DFT results

formula; space group; case; theory; remark; computed band gap [eV]; measured
Ag-Mn-Sn compound Ag₂MnSn; Fm-3m; -; TPSS; -; 0.0; -
In₂SeS; R3m; -; GW (G₀W₀@PBEsol); -; 1.1; -
Ni-Ag-Co compound NiAgCo₂; P4/mmm; -; rSCAN; -; 0.0; -
iron(III) niobate; Cmmm; -; HSE06; -; 2.9; FeNbO4 (alloy, Pbcn): band gap 2.08 eV (photoelectrochemical spectral response)
YSeH; P-6m2; -2.4% uniaxial strain along [11-20]; LDA; -; 1.4; -
Ga₂ScB₃N₆; P3m1; -; WC; -; 1.3; -
SnC3; P-4m2; -1.6% uniaxial strain along [001]; PBE0@PBE; -; 2.0; -
HfMoN₂O₂; C2/m; -; HSE06; -; 1.7; -
GaAl2As3; P3m1; +0.5% biaxial strain in the (0001) plane; revPBE+D3(BJ); -; 1.2; -
lead zinc tin selenide (PbZnSnSe₄); I-4; -; PBEsol; -; 0.5; -
SnSiO₄; P-42₁m; under biaxial strain of +0.75% in the (001) plane; PBE+D3; -; 1.5; -
Hg₅SeTe₄; Imm2; -; PBEsol; -; 0.0; -
NaLiB2F8; Amm2; +0.5% biaxial strain in the (010) plane; HSE06@PBE; -; 10.4; -
BiCuSeO; P4/nmm; under biaxial strain of -3% in the (110) plane; r²SCAN; -; 0.6; unstrained BiCuSeO (tetragonal ZrSiCuAs-type, P4/nmm): band gap 0.84 eV (powder, UV-Vis-NIR diffuse reflectance)
delafossite AuAlO₂; R-3m; initial structure: C2/m; AM05; -; 0.7; -
Ge2SiN4; Cc; -; HSE06@PBE; -; 4.1; -
niobium chromium carbide (Nb₃Cr₃C₄); P4mm; at 2.5 GPa; PBEsol; doubtful; 0.0; -
PZT 50/50; P4mm; -; HSE06; -; 3.1; -
Fe-Co-Ni compound FeCoNi; Imm2; +1% uniaxial deformation along [010]; PBEsol; -; 0.0; -
Sn₂SSe; R-3m; -1.5% equibiaxial strain in (11-20), other strain components zero; PBEsol; -; 0.0; -
silica; Ima2; +1% uniaxial deformation along [100]; HSE06@PBE; -; 7.4; unstrained SiO2 (amorphous, fused silica): band gap 9.0 eV (298 K)
MoSSe; P-6m2; under biaxial strain of -2% in the (0001) plane; GFN1-xTB (tight binding); doubtful: it relaxed to a cell whose proportions differ from the given one's by over 8%; 0.8; MoSSe (P3m1): optical gap 1.68 eV (film, 1 layer, photoluminescence)
ScGaO3; R32; -; PBE; -; 3.9; -
strontium tin lead oxide (Sr₂SnPbO₆); P4/mmm; at 2 GPa; PBE+D3(BJ); -; 0.0; -
tantalum platinum sulfide (TaPtS₄); P2/m; at 2 GPa; rSCAN; -; 0.0; -
scandium indium gallium nitride (Sc₃InGaN₅); I4mm; +0.5% uniaxial deformation along [001]; PBE; -; 0.5; -
PbSb2O6-type CaSb2O6; P-31m; +2.25% uniaxial strain along [1-100], other dimensions held; PBEsol+D3(BJ); -; 2.5; unstrained CaSb2O6 (layered structure, P-31m): band gap 3.6 eV
potassium mercury oxide (KHg₃O₂); Pmma; -; PBE+D3; -; 0.0; -
hafnium titanate; I-4m2; -; HSE06; -; 3.7; HfTiO4 (orthorhombic, Pbcn): optical gap 3.42 eV (nanostructure, nanocrystalline sputtered film, allowed indirect transition, optical transmission)
strontium magnesium sulfide (SrMgS₂); R-3m; -; PBE; -; 2.6; -
W₃GeSi₅; Cm; +3% uniaxial deformation along [010]; PBE; -; 0.0; -
lead germanide (PbGe₄); I-4m2; under biaxial strain of +1.2% in the (001) plane; optB88-vdW; -; 0.0; -